Calculated properties

| compound | space group | case | theory | calculated band gap [eV] | measured |
|---|---|---|---|---|---|
| Pt4Ag | - | slab cut parallel to the (101) plane, approximately 10 Å thick, {531} in cubic notation | HSE06 | 0.00 | - |
| rhombohedral Pb4SnS5(11-20) surface | R-3m | d_slab = 6.2 Å | HSE06 | 0.74 | bulk Pb0.8Sn0.2S (alloy, Pnma): band gap = 1.22 eV (295 K, diffuse reflectance) |
| hexagonal ZrPtSi(10-10) surface | P-62m | d_slab = 3.8 Å | HSE06 | 0.00 | - |
| cubic Ba3SiS5 | P-43m | - | PBEsol | 2.74 | - |